{"formula": "NiRu2", "sg": "Immm, orthorhombic", "xc": "PBEsol", "volume [Å³ per atom]": 12.4}
{"formula": "ordered Al0.6In0.4N", "sg": "R-3m, rhombohedral", "xc": "PBE", "bulk modulus [GPa]": 208}
{"formula": "LaSc2S4Br", "sg": "P4/mmm, tetragonal", "case": "+3% shear strain between [001] and [100]", "xc": "PBEsol", "remark": "without LO-TO splitting", "top optical phonon [cm⁻¹]": 314}
{"formula": "K2Mn2Ge2O7", "sg": "P-31m, trigonal", "xc": "r2SCAN", "net moment [μB per atom]": 0.00}
{"formula": "TiRuO4", "sg": "Cmmm, orthorhombic", "case": "-1.5% biaxial strain in the (100) plane", "xc": "PET-OMat-S (machine-learned potential)", "energy relative to the unstrained cell [meV/atom]": 8.858, "mean in-plane stress, positive in tension [GPa]": -9.066}
{"formula": "Ga2SeS", "sg": "P63mc", "case": "-0.5% biaxial strain in the (0001) plane", "xc": "BLYP+D3(BJ)", "mean electron mass [electron masses]": 0.13}
{"formula": "w-BN", "case": "-3% uniaxial strain along [11-20]", "experimental value": "unstrained BN (hexagonal (α-BN), P63/mmc): band gap 6.0 eV (approximate)", "xc": "PBE", "calculated band gap [eV]": 4.88}
{"formula": "MgZnO2", "sg": "Cm", "xc": "HSE06", "remark": "doubtful: it includes the strain energy of another functional's geometry", "energy relative to the Pmc21 order [meV/atom]": 0.632}
{"formula": "MoReS3Se", "sg": "P3m1, trigonal", "xc": "r2SCAN+rVV10", "density of states within about 0.2 eV of the Fermi level [states/eV per atom]": 0.403}
{"formula": "FeNi", "sg": "R-3m", "case": "on the lattice of FePd", "experimental value": "unstrained FeNi (alloy, Fm-3m): ordered moment 2.6 μB (for Fe, neutron diffuse scattering)", "xc": "LDA", "density of states within about 0.2 eV of the Fermi level [states/eV per atom]": 1.371, "mean Fermi velocity [10⁵ m/s]": 2.683, "spin polarisation near the Fermi level [%]": -73.91, "largest spin moment on one atom [μB]": 2.868}
{"formula": "fcc Ni", "case": "-0.75% uniaxial strain along [110]", "experimental value": "unstrained Ni (Fm-3m): ordered moment 0.6 μB (for Ni, reduced to saturation at 0 K)", "xc": "PBE", "density of states within about 0.2 eV of the Fermi level [states/eV per atom]": 1.671, "mean Fermi velocity [10⁵ m/s]": 2.870, "spin polarisation near the Fermi level [%]": -79.54, "largest spin moment on one atom [μB]": 0.672, "energy relative to the unstrained cell [meV/atom]": 0.641, "uniaxial stress, positive in tension [GPa]": -2.691}
{"formula": "FeCo2Pd", "sg": "Pmm2, orthorhombic", "xc": "EAM (force field)", "shear modulus (Hill average) [GPa]": 47.43, "Young's modulus (Hill average) [GPa]": 129.9, "Poisson's ratio (Hill average)": 0.370, "longitudinal speed of sound in a polycrystal [km/s]": 4.914, "transverse speed of sound in a polycrystal [km/s]": 2.233, "elastic Debye temperature [K]": 325.3}